ScSbSTe2 in R3m was studied in DFT-LDA (remark: doubtful), where its density of states within about 0.2 eV of the Fermi level equals 0.022 states/eV per atom. Within DFT (PBEsol), the (11-20) surface of wurtzite SiGe in P63mc (7.9 Å film, hydrogen-capped) is found to have an ionization potential of 4.77 eV. Within DFT (PBEsol), the (111) surface of Cs₂ZrI₆ (cesium zirconium iodide) in #225 (20.0 Å film) is found to have an electron affinity of 3.81 eV. Within DFT (PBEsol), the (110) surface of zinc-blende gallium(III) phosphide in #216 (5.8 Å film) is found to have an ionization potential of 5.44 eV. Experimentally, it has an ionisation energy of 5.95 eV ((110) face).